PBEsol gives CdHgZn$_3$Te$_5$ (Imm2, no. 44) (remark: without LO-TO splitting) a highest optical phonon frequency at Γ of 189 1/cm. HSE06 gives Lu$_2$Mn$_3$NiSi$_4$ (C222, no. 21) (remark: doubtful; without LO-TO splitting) a highest optical phonon frequency at Γ of 454 1/cm. PBEsol predicts that LaRu$_2$Si$_2$N (I4/mmm, no. 139) ([110] axis strained uniaxially by -1.5%) has a cell volume per atom of 15.7 A^3/atom. AM05 predicts that ZnAlInO4 (Imma) (remark: doubtful: it includes the strain energy of another functional's geometry) has a ZnAl$_2$O$_4$–ZnIn$_2$O$_4$ mixing energy (Fd$\bar{3}$m endmembers as reference) of 61.63 meV per atom. As measured, WCo3 (P63/mmc) has a volume of 11.69 Å³/atom (diffraction). BEEF-vdW predicts that D019 WCo3 (P63/mmc) has a cell volume per atom of 11.6 A^3/atom. PBEsol predicts that AuScO$_2$ (R$\bar{3}$m, no. 166) has a cell volume per atom of 13.5 A^3/atom. LDA predicts that TiZn$_2$Ge (P4/mmm, no. 123) (at the lattice parameters of HfZn$_2$Ge) has a mean density of states in a window of roughly ±0.2 eV centred on E$_F$ of 0.378 states/eV per atom and a mean Fermi velocity ⟨v$_F$⟩ of 5.647 10⁵ m/s. HSE06 gives Na$_2$ZnSiSe$_2$S$_2$ (C2, no. 5) (remark: doubtful: it relaxed to a cell whose proportions differ from the given one's by over 8%) a lowest Γ-point phonon frequency excluding acoustic modes (imaginary reported as negative) of 66.63 1/cm. PBEsol predicts that Nb$_3$B$_4$ (Immm, no. 71) (-2.4% biaxial (100) strain at constant perpendicular cell length) has a lowest Γ-point phonon frequency excluding acoustic modes (imaginary reported as negative) of 210.0 1/cm. PBEsol gives Rb2HgSe2 (I4/mmm) (remark: doubtful) a lattice parameter c of 17.02 angstrom. rMS-RPBEl gives Sc$_2$SeS (R3m, no. 160) a mean density of states in a window of roughly ±0.4 eV centred on E$_F$ of 0.319 states/eV per atom. PBEsol+DMFT predicts that CaRuPtSi$_2$ (I$\bar{4}$m2, no. 119) has a largest persistent d-electron local moment in the paramagnet of 0.050 μB, a max. d-shell μ$_{inst}$ of 1.391 μB and a QP mass enhancement of 1.046. r2SCAN gives Pd$_2$InCu$_3$ (P4/mmm, no. 123) (at the lattice parameters of Pd$_2$AgCu$_3$) an average nearest-neighbor distance of 2.582 angstrom and an In-site bond length averaged over the 14 nearest neighbours of 2.830 angstrom. HSE12s predicts that GeP$_2$ (germanium diphosphide) (Pa$\bar{3}$, no. 205) has a calculated band gap of 0.00 eV. r2SCAN predicts that FrK2F3 (P-3m1) (remark: doubtful) has a hole conductivity effective mass (directional harmonic mean) of 4.222 m_0. r²SCAN+SOC gives TiMoZn$_4$ (P4/mmm, no. 123) a calculated band gap of 0.00 eV.